First-principles data

When BaMgF<sub>4</sub> [Cmc2<sub>1</sub>, orthorhombic] is calculated with r2SCAN+rVV10, the V/N is 14.1 Å^3/atom. Experiment gives it a volume of 14.47 Å³/atom (150 K, diffraction).
We ran r2SCAN+rVV10 on Ag<sub>2</sub>In<sub>2</sub>GeS<sub>6</sub> [Cc, monoclinic] and found that its V/N is 23.0 Å^3/atom.
We ran r2SCAN+rVV10 on Mg2SeS [R-3m] and found that its V/N is 18.9 Å^3/atom.
We ran DFT (r2SCAN) on Sc3PdGa3 [C2/m] and found that its V/N is 19.0 Å^3/atom.
We ran DFT (r2SCAN) on double perovskite Sr<sub>2</sub>EuSbO<sub>6</sub> and found that its V/N is 14.4 Å^3/atom.
We ran hybrid DFT (HSE06) on LaSnBO<sub>5</sub> [P3<sub>1</sub>, trigonal] and found that its V/N is 12.8 Å^3/atom.
We ran DFT (r2SCAN) on hexagonal Co<sub>2</sub>Ge [P6<sub>3</sub>/mmc, hexagonal] and found that its V/N is 11.5 Å^3/atom.
We ran DFT (r2SCAN) on La<sub>2</sub>MoN<sub>3</sub> [Immm, orthorhombic] and found that its V/N is 15.8 Å^3/atom.
We ran optB86b-vdW on 1T-MoS2 [P-3m1] and found that its V/N is 17.6 Å^3/atom. In experiments on MoS2 (R3m), the volume is 17.73 Å³/atom (diffraction).
When ordered Cd<sub>0.25</sub>Zn<sub>0.75</sub>Te [P-43m, cubic] is calculated with DFT (r2SCAN), the V/N is 30.2 Å^3/atom.
When ordered Mg<sub>0.8</sub>Cd<sub>0.2</sub>Te [P3m1, trigonal] is calculated with r2SCAN+rVV10, the V/N is 33.7 Å^3/atom.
When LaBiTe [Pnma, orthorhombic] is calculated with r2SCAN+rVV10, the V/N is 32.8 Å^3/atom.